Calculated properties

When Nb2SSe7W2 in Pm (-2% equibiaxial strain in (001)) is calculated with GFN1-xTB (tight binding), the density of states within about 0.4 eV of the Fermi level is 0.560 states/eV per atom and the mean in-plane stress, positive in tension is -2.994 GPa.
We ran DFT-PBE on Al3O9Ti2Y in Cmmm and found that its density of states within about 0.4 eV of the Fermi level is 0.302 states/eV per atom, its spin polarisation near the Fermi level is 94.54 % and its largest spin moment on one atom is 0.948 μB.
When Sn in Pm-3m is calculated with PBE+rVV10L (remark: doubtful), the density of states within about 0.4 eV of the Fermi level is 0.571 states/eV per atom.
When cubic SrVO3 in Pm-3m (no spin) is calculated with DFT-PBE, the density of states within about 0.4 eV of the Fermi level is 0.343 states/eV per atom and the energy relative to the ferromagnetic start is 9.12 meV per V atom.
When Si4C3Ge in P63mc is calculated with LAK, the density of states within about 0.4 eV of the Fermi level is 0.185 states/eV per atom.
When Mn5Si3 (P63/mcm) is measured, the ordered moment is 2.3 μB (for Mn, the largest of the sites' moments). We ran vdW-DF-C09 on hexagonal Mn5Si3 in P63/mcm and found that its density of states within about 0.4 eV of the Fermi level is 1.185 states/eV per atom and its largest spin moment on one atom is 0.009 μB.
We ran DFT (LDA) on Al5Cu in P-3m1 (uniaxial strain ∥ [0001]: -4.5%, transverse dimensions constant) and found that its density of states within about 0.4 eV of the Fermi level is 0.343 states/eV per atom.
We ran DFT-PBEsol on Ag6AsPO8 in P23 (at 8 GPa) (remark: doubtful) and found that its density of states within about 0.4 eV of the Fermi level is 0.079 states/eV per atom.
When unstrained MnZn3 (α) is measured, the ordered moment is 2.5 μB (for Mn, neutron diffraction). When MnZn3 in P4/mmm (+0.8% equibiaxial strain in (001)) is calculated with DFT-PBE, the density of states within about 0.4 eV of the Fermi level is 0.425 states/eV per atom, the largest spin moment on one atom is 2.836 μB, the energy relative to the unstrained cell is 0.514 meV/atom and the mean in-plane stress, positive in tension is 0.940 GPa.
We ran DFT-PBEsol on NbO8V3 in Cmmm and found that its density of states within about 0.4 eV of the Fermi level is 0.444 states/eV per atom, its spin polarisation near the Fermi level is 81.10 % and its largest spin moment on one atom is 1.316 μB.
When Al3Hf3Nb2 in P63/mcm is calculated with DFT-PBEsol, the density of states within about 0.4 eV of the Fermi level is 0.719 states/eV per atom.
When Ge4Mo3Si4V in Imm2 (+2.4% equibiaxial strain in (001)) is calculated with DFT (LDA), the density of states within about 0.4 eV of the Fermi level is 0.315 states/eV per atom.
We ran r2SCAN+D3(BJ) on O8Ru3Ti in P2/m (-2% equibiaxial strain in (001)) and found that its density of states within about 0.4 eV of the Fermi level is 0.574 states/eV per atom.
When P in Cmce (pressurized to 2 GPa) is calculated with r2SCAN+rVV10, the density of states within about 0.4 eV of the Fermi level is 0.096 states/eV per atom.
We ran MS2 on RuAl2 in Pmmn and found that its density of states within about 0.4 eV of the Fermi level is 0.404 states/eV per atom.
When HfO4Si4Zr3 in I4mm is calculated with DFT-r2SCAN, the density of states within about 0.4 eV of the Fermi level is 0.109 states/eV per atom.
We ran DFT-PBEsol on HfMn6Sn6 in P6/mmm (spin-restricted) (remark: doubtful) and found that its density of states within about 0.4 eV of the Fermi level is 1.681 states/eV per atom.
We ran DFT-PBEsol on L12 Pt3Zn in Pm-3m (at the lattice parameters of NiPt3) and found that its density of states within about 0.4 eV of the Fermi level is 0.762 states/eV per atom.
When PtS2Te2W in Cm is calculated with DFT-r2SCAN, the density of states within about 0.4 eV of the Fermi level is 0.326 states/eV per atom.
We ran DFT-r2SCAN on CGePb2 in Cm (-3% biaxial (100) strain at constant perpendicular cell length) (remark: doubtful) and found that its density of states within about 0.4 eV of the Fermi level is 0.297 states/eV per atom.
When Ti3Mo3Co7 in R3m (+0.75% biaxial strain in the (11-20) plane) is calculated with DFT-PBEsol, the density of states within about 0.4 eV of the Fermi level is 1.226 states/eV per atom, the energy relative to the unstrained cell is 1.786 meV/atom and the mean in-plane stress, positive in tension is 3.400 GPa.
When CoMo2NiP2 in P-62m is calculated with DFT-PBEsol, the density of states within about 0.4 eV of the Fermi level is 0.637 states/eV per atom.
When C5PbSi5Sn in P3m1 is calculated with rev-vdW-DF2, the density of states within about 0.4 eV of the Fermi level is 0.125 states/eV per atom.
We ran DFT-PBEsol on FeNbAs2Cl2 in P-6m2 (spins alternating (10-10) planes) and found that its density of states within about 0.4 eV of the Fermi level is 0.512 states/eV per atom and its largest spin moment on one atom is 1.125 μB.